DFT results

RuGe (F-43m, No. 216) was studied in PBE (remark: doubtful: it includes the strain energy of another functional's geometry), where its ΔH_f equals 0.55 eV/atom.
When unstrained Ba2YNbO6 (Fm-3m) is measured, the volume is 14.99 Å³/atom (diffraction). Within PBEsol, Ba2YNbO6 (Fm-3m) (+0.75% biaxial strain in the (110) plane) is found to have an atomic volume of 15.0 A^3/atom.
Ga3AsSb2 (Imm2, No. 44) was studied in r2SCAN, where its atomic volume equals 26.7 A^3/atom.
Sr2ZnBi2 (Ibam) (+2.4% uniaxial strain along [001]) was studied in r2SCAN, where its E_strain equals 2.947 meV/atom and its axial stress under uniaxial loading (tensile positive) equals 1.184 GPa.
Within rev-vdW-DF2, W2NbCN2 (Cm, No. 8) (+1.5% biaxial strain parallel to (001)) is found to have a calculated E_gap of 0.00 eV.
ZrHfSi2 (Pmmm) was studied in RPBE, where its atomic volume equals 18.4 A^3/atom.
Within PBE, an atomically thin sheet of InSe (ε = +4% along the shortest lattice translation, zero transverse strain) is found to have a calculated direct band gap of 1.593 eV.
Within r2SCAN, ordered Ga0.6Al0.4P (R3m, No. 160) is found to have a hole conductivity effective mass (directional harmonic mean) of 0.284 m₀.